DFT results

Task: estimate the HSE06 result for PdPt$_2$Fe (space group Pmmm) (remark: without LO-TO splitting).
Answer: highest phonon wavenumber at q = 0 (without LO–TO splitting) 208 cm⁻¹

Q: What does PET-OMat-S (machine-learned potential) give for Fe$_5$CrSi$_2$ (space group I4/mmm)?
A: The softest optical mode frequency at q = 0 (negative if unstable) is 200.8 cm⁻¹.

Task: estimate the r²SCAN result for CsGeTaS5 (space group P-1).
Answer: cell length a 7.086 Å, lattice parameter b 7.475 Å, cell length c 9.418 Å, mass per unit volume 4.128 g cm⁻³, mean nearest-neighbour (NN) spacing 2.417 Å and shortest S nearest-neighbour distance 2.191 Å
Experiment gives it a = 7.012, b = 7.202, c = 9.267 Å (cell quoted from ICSD entry 417875, on the paper's own axes) and a density of 4.363 g/cm³ (triclinic, calculated from X-ray cell).

Q: What does PBEsol+DMFT give for LaFe2Sn (space group P63/mmc)?
A: The highest long-lived on-site d-electron moment in the paramagnetic (PM) phase is 1.367 μB, the largest instantaneous d-electron local moment is 2.125 μB and the quasiparticle mass enhancement factor m*/m$_b$ is 3.075.

Task: estimate the MACE-MPA-0 (machine-learned potential) result for Rh4NiAgZn6 (space group I4/mmm) (remark: without LO-TO splitting).
Answer: highest phonon wavenumber at q = 0 (without LO–TO splitting) 219 cm⁻¹

Q: What does GGA-PBEsol give for AuNi$_4$Pt$_5$ (space group P4/mmm)?
A: The mass per unit volume is 17.37 g cm⁻³, the mean nearest-neighbour (NN) spacing is 2.604 Å, the cell length a is 2.708 Å, the cell length c is 18.35 Å and the average of the 12 shortest interatomic distances from the Au site is 2.826 Å.

Q: What does r²SCAN give for Al$_6$W$_2$Ta$_3$ (space group Cmmm)?
A: The cell length a is 4.435 Å, the lattice parameter b is 28.42 Å, the cell length c is 2.768 Å, the mass per unit volume is 10.21 g cm⁻³ and the mean nearest-neighbour (NN) spacing is 2.631 Å.

Task: estimate the GGA-PBEsol result for Ti3MoMn4 (space group Fmmm).
Answer: mass per unit volume 7.503 g cm⁻³, mean nearest-neighbour (NN) spacing 2.537 Å, cell length a 5.881 Å, lattice parameter b 8.324 Å, cell length c 16.61 Å and average of the 8 shortest interatomic distances from the Mo site 2.542 Å